First-principles data

compound & symmetry & system & method & remark & result & experiment \\
\hline
Nb₂BaF₆ & P3̄1m, trigonal & - & HSE & - & average volume per atom 15.1 Å³ per atom & - \\
Ni₂AlCu₃O₆ & C2/m, monoclinic & - & HSE & - & largest single-site spin moment (m_max) 0.934 Bohr magnetons; mixing energy relative to CuNiO₂ and CuAlO₂ in the R3̄m structure 0.305 meV atom⁻¹ & - \\
HgCd₂STe₂ & Cm, monoclinic & - & Stillinger-Weber (force field) & without LO-TO splitting & highest phonon wavenumber at q = 0 (without LO–TO splitting) 348 cm^-1 & - \\
Ag8Al & I4/mmm & -1.5% biaxial strain in the (110) plane & HSE & - & computed band gap E_g 0.00 eV & - \\
2H-MoTe₂ & - & at 3 gigapascals & rev-vdW-DF2 & without LO-TO splitting & highest phonon wavenumber at q = 0 (without LO–TO splitting) 290 cm^-1 & MoTe2 (P63/mmc) at ambient pressure: highest zone-centre phonon 290 cm⁻¹ (micro-Raman) \\
Ti2AgCu & P4mm & - & GGA-PBEsol & - & incompressibility 140 GPa & - \\
Sc2PbTiO6 & R3 & +3.6% biaxial strain in the (0001) plane, other dimensions held & MACE-MPA-0 (machine-learned potential) & - & ΔE vs. the undeformed cell 33.97 meV atom⁻¹; average in-plane stress (tensile positive) 10.91 GPa & - \\
ZrMgO₃ & R32, rhombohedral & - & r²SCAN & - & average volume per atom 12.4 Å³ per atom & - \\
Ga₂AgZr & P4/mmm, tetragonal & biaxially strained by +1.5% in the (001) plane & GGA-PBEsol & - & computed band gap E_g 0.00 eV & - \\
CuPdScMg & F4̄3m, cubic & - & MACE-MPA-0 (machine-learned potential) & - & longitudinal sound velocity v_l (polycrystalline) 4.500 km/s; v_t (polycrystal) 2.309 km/s; elastic-constant Debye temperature T_D 299.6 K & - \\
BeSiSb₂ & I4̄2d, tetragonal & - & SCAN+rVV10 & - & harmonic average of the effective mass of holes over crystal directions 0.170 m0 & - \\
AlGa₂AsSb₂ & Imm2, orthorhombic & with the lattice vectors of Ga₂AlPSb₂ & PET-OMat-S (machine-learned potential) & - & softest optical mode frequency at q = 0 (negative if unstable) 52.50 cm^-1 & - \\